DFT results

Compound, Space group, System, Method, Remark, Result
In3AsSe3, Pmm2, -, hybrid DFT (HSE06), -, calculated band gap 1.0 eV
Ag2InGaTe2Se2, C2, -, "r2SCAN+rVV10, without spin-orbit coupling, over all directions", -, electron effective mass m* 0.09 m_e
Cu4GeP8, I41/a, -, r2SCAN+rVV10, -, modulus of rigidity 61 GPa; modulus of elasticity 151 GPa
Pr2TeO6, P212121, -, hybrid DFT (HSE06), without spin-orbit coupling, "minimum direct CB1–CB2 splitting near the CBM (HSE06, up to 5 eV) 0.47 eV"
GaCo2Fe8, C2/m, -, DFT (r2SCAN), -, net magnetic moment μ 2.2 Bohr magnetons per atom
ZnSrBaS3, Pnma, -, "an estimate of Ce³⁺'s light (PBEsol ΔSCF and a learned potential's force constants, scaled to measurement)", -, estimated Ce³⁺ 5d–4f photoluminescence (PL) energy 2.86 eV
(101)-oriented Sn5Sr3 surface, Cmcm, slab: large, RPBE, -, *COOH adsorption energy ΔE from RPBE -1.01 eV; *HCOO adsorption energy ΔE from RPBE -2.73 eV; E_ads(COOH) − E_ads(HCOO) (RPBE) 1.714 eV
(010)-oriented W2AgTmO8 surface, P2/c, -, "G0W0 from r2SCAN, with the vacuum from r2SCAN", 4f levels left out, IP (G0W0) 7.11 eV; EA (G0W0) 3.69 eV